{"formula": "ordered Zr0.25Hf0.75O2", "sg": "Cm", "xc": "DFT (PBEsol)", "formation enthalpy [eV atom⁻¹]": -3.6}
{"formula": "wurtzite BAs", "sg": "P63mc", "case": "-1% biaxial strain in the (0001) plane", "xc": "GFN1-xTB (tight binding)", "atomic volume [Å^3/atom]": 13, "experimental value": "unstrained BAs (F-43m): volume 13.63 Å³/atom (diffraction)"}
{"formula": "PbSi4CGe4", "sg": "R3m", "case": "under an applied pressure of 2 GPa", "xc": "rev-vdW-DF2", "lattice parameter a [Å]": 3.527, "c-axis lattice parameter [Å]": 56.25, "ρ_calc [g/cm3]": 5.114, "average nearest-neighbor distance [Å]": 2.292, "shortest Pb nearest-neighbour distance [Å]": 2.476, "longest Pb–neighbour distance in the first coordination sphere [Å]": 2.476}
{"formula": "magnesium metal (Mg)", "sg": "Fm-3m", "xc": "DFT (PBE)", "single-crystal elastic constant C44 [GPa]": 22.93, "Voigt-Reuss-Hill Poisson ratio ν_VRH": 0.321, "speed of sound (longitudinal, polycrystalline) [km/s]": 5.601, "transverse wave speed cT in a polycrystalline solid [km/s]": 2.874, "Debye temperature from elastic wave velocities [K]": 336.4, "experimental value": "Mg (P63/mmc): transverse speed of sound 3.05 km/s (polycrystal, 295 K), Debye temperature 406 K (calorimetric, low-temperature limit, low-temperature calorimetry); Mg (hcp, P63/mmc): Poisson's ratio 0.29 (polycrystal); Mg (phase not stated): longitudinal speed of sound 5.77 km/s (polycrystal, drawn and annealed)"}
{"formula": "zinc(II) oxide (ZnO)", "case": "-1.5% uniaxial strain parallel to [11-20]", "xc": "DFT (PBEsol)", "atomic volume [Å^3/atom]": 12, "experimental value": "unstrained ZnO (P63mc): volume 11.90 Å³/atom (293 K, diffraction)"}
{"formula": "CoNiSi4", "sg": "R-3m", "case": "(10-10) plane strained biaxially by +1%, remaining dimensions unchanged", "xc": "DFT (PBEsol)", "average nearest-neighbor distance [Å]": 2.304, "shortest Co nearest-neighbour distance [Å]": 2.294, "longest Co–neighbour distance in the first coordination sphere [Å]": 2.314}
{"formula": "Mg3SSe2", "sg": "P3m1", "case": "-1.5% uniaxial strain parallel to [11-20]", "xc": "PBE0@PBE", "theoretical lowest direct bandgap [eV]": 4.155}
{"formula": "Rh2NiCu2Al5", "sg": "C2/m", "case": "-1.6% uniaxial strain along [010]", "xc": "RPBE", "DOS within ~0.2 eV of EF [states/eV per atom]": 0.331, "E(ε) − E(0) [meV/atom]": 2.350, "longitudinal stress in uniaxial tension (+) or compression (−) [GPa]": -3.295}
{"formula": "elemental silver (Ag)", "case": "+1.5% uniaxial strain parallel to [110]", "xc": "MACE-MPA-0 (machine-learned potential)", "E(ε) − E(0) [meV/atom]": 0.816, "longitudinal stress in uniaxial tension (+) or compression (−) [GPa]": 0.919}
{"formula": "HfTi2VSi4", "sg": "Pmm2", "case": "under an applied pressure of 2 GPa", "xc": "r2SCAN meta-GGA", "DOS within ~0.2 eV of EF [states/eV per atom]": 0.468}
{"formula": "PbTiO3", "sg": "R32", "xc": "MACE-MPA-0 (machine-learned potential)", "atomic volume [Å^3/atom]": 14, "experimental value": "PbTiO3 (P4mm): volume 12.67 Å³/atom (158 K, diffraction)"}
{"formula": "MgZnO2", "sg": "P3m1", "case": "+3% uniaxial strain along [11-20]", "xc": "r2SCAN meta-GGA", "atomic volume [Å^3/atom]": 12}
{"formula": "BaWO4", "sg": "Cmcm", "xc": "r2SCAN meta-GGA", "lattice parameter a [Å]": 3.965, "cell length b [Å]": 14.48, "c-axis lattice parameter [Å]": 5.944, "ρ_calc [g/cm3]": 7.494, "average nearest-neighbor distance [Å]": 2.018, "minimum W–neighbor distance d_min [Å]": 1.812, "experimental value": "BaWO4 (tetragonal, I41/a): density 6.35 g/cm³"}
{"formula": "SrHfZn2", "sg": "P4/mmm", "case": "+2% axial strain along [001] at fixed cross-section", "xc": "SevenNet-0 (machine-learned potential)", "E(ε) − E(0) [meV/atom]": 1.920, "longitudinal stress in uniaxial tension (+) or compression (−) [GPa]": 1.317}
{"formula": "Ag2MnSiO4", "sg": "P-3m1", "case": "under biaxial strain of +3% in the (0001) plane", "xc": "PBE+D3(BJ)", "magnetization M [Bohr magnetons per atom]": 0.3}
{"formula": "CrTaNbC3", "sg": "Amm2", "case": "spin polarization neglected", "xc": "r2SCAN meta-GGA", "remark": "doubtful: it includes the strain energy of another functional's geometry", "E − E(FM start) [meV per Cr atom]": 842.5}